Simulation summary

YTaO4(100) surface (space group P21), 5.1 Å film / HSE06@PBE / calculated smallest direct gap 4.836 eV; vs experiment: bulk YTaO4 (C2/c): band gap 5.0 eV (transmittance)
TaMo5 (space group P4/mmm) / PBE / lattice constant a 3.184 Å / lattice constant c 9.567 Å / density 11.31 g/cm³ / mean distance to the nearest neighbour 2.748 Å / mean distance from Ta to its 8 nearest neighbours 2.790 Å
RuCuAl4 (space group P4/mmm) / MACE-MPA-0 (machine-learned potential) / shear modulus (Hill average) 64.08 GPa / Young's modulus (Hill average) 162.7 GPa / elastic constant C11 227.1 GPa / elastic constant C12 44.15 GPa / elastic constant C13 59.43 GPa / elastic constant C33 290.5 GPa
GeSiN2O (space group Cm), (010) surface, 6.0 Å film / HSE03 / calculated smallest direct gap 2.848 eV
InSb-I(110) surface, 7.0 Å film / PBE / ionization energy 4.6 eV; vs experiment: ionisation energy 4.77 eV (single crystal, (110) face, photoelectric threshold)
chi-WCo3(0001) surface, 4.0 Å film / PET-OMat-S (machine-learned potential) / surface energy 2.5 J/m2
Co3PdSi4 (space group R3), Ga at the Co position, 1 in 12 / r2SCAN / density of states within about 0.4 eV of the Fermi level 0.361 states/eV per atom
AgBiOTe (space group P4/nmm) / SevenNet-l3i5 (machine-learned potential) / formation energy -0.6 eV/atom
Ga2Al2P3Cl3, (100) thin film, about 10 Å thick (on the ordered crystal's own axes) / HSE06@PBE / calculated band gap 2.1 eV
K2PdAs2 (space group Cmcm), (100) surface, 13.2 Å film / PBE / mean distance to the nearest neighbour 2.802 Å / distance between the film's outermost nuclei 11.79 Å / shortest distance between two atoms 2.455 Å
ordered InSb0.5As0.5 (space group P-4m2), Mg at the In position, 1 in 16 / PET-OMAD-S (machine-learned potential) / substitution energy -0.1 eV
Ga2AsSb (space group P3m1), (11-20) surface, 8.4 Å film / PBE / electron affinity 3.8 eV
TeO2 (space group P43212), (001) surface, 7.4 Å film / PBE+D3(BJ) / surface energy 0.5 J/m2
Mg2NiZnSn2(11-20) surface (space group R3m), 6.5 Å film / LDA / work function 4.0 eV
ordered PbTe0.5Se0.5 (space group Pmc21) / PET-OMat-S (machine-learned potential) / formation energy -0.5 eV/atom
TiCoBi (space group F-43m) / r2SCAN / lattice constant a 5.989 Å / density 9.765 g/cm³ / mean distance to the nearest neighbour 2.593 Å / shortest distance between two atoms 2.593 Å
ordered NaBr0.5Cl0.5(110) surface (space group P4/mmm), 8.7 Å film / PBEsol / mean distance to the nearest neighbour 2.831 Å / distance between the film's outermost nuclei 6.068 Å / shortest distance between two atoms 2.737 Å
Re2N (space group P63/mmc), (10-10) surface, 5.0 Å film / PBE / work function 4.9 eV
WMo2C3(11-20) surface (space group P-6m2), 4.3 Å film / LDA / work function 4.6 eV
beta-MoSi2 (space group P6222), (0001) surface, 6.6 Å film / LDA / work function 4.4 eV; vs experiment: MoSi2 (I4/mmm): work function 4.73 eV
NbNO (space group I41md), (110) surface, 4.2 Å film / HSE06@PBE / calculated band gap 2.6 eV; vs experiment: NbNO (P21/c): band gap 2.1 eV (film)
Ti3InO6 (space group R3) / r2SCAN (remark: doubtful: it includes the strain energy of another functional's geometry) / formation energy -2.8 eV/atom
CuBiOTe (space group P4/nmm) / PBE / lattice constant a 4.062 Å / lattice constant c 9.728 Å; vs experiment: a = 4.038, c = 9.518 Å (tetragonal layered, XRD refinement)
AuBr, I at the Br position in a sheet, 1 in 18 / r²SCAN+D3(BJ)-ATM (remark: doubtful: it includes the strain energy of another functional's geometry) / substitution energy 0.0 eV
Zr2GeSi3N8 (space group R3m) / PET-MAD-S 1.6 (machine-learned potential) / bulk modulus 221 GPa
ordered Zr0.5Ti0.5Si (space group Pmn21), neutral N interstitial, 32-atom cell / PBEsol / density of states within about 0.4 eV of the Fermi level 0.380 states/eV per atom
Ba2SnO4, (001) film, about 13 Å thick, with Pb for the outermost Ba / LDA / electron affinity 3.0 eV
AlOCl (space group Pmmn), F at the O position, 1 in 8 / LDA (remark: doubtful: it includes the strain energy of another functional's geometry) / substitution energy 3.5 eV
MoGeSi(110) surface (space group I4mm), 9.2 Å film / PBEsol / density of states within about 0.2 eV of the Fermi level 0.544 states/eV per atom
Fe2PtNi3 (space group P4/mmm) / MACE-MPA-0 (machine-learned potential) / lowest optical phonon at the zone centre (negative if imaginary) 78.22 cm⁻¹
Sc5N4P (space group R-3m), S at the N position (site 1 of 2), 1 in 16 / r²SCAN+D3(BJ)-ATM / substitution energy 1.0 eV
orthorhombic MoGe2(001) surface, 17.1 Å film / LDA / density of states within about 0.2 eV of the Fermi level 0.317 states/eV per atom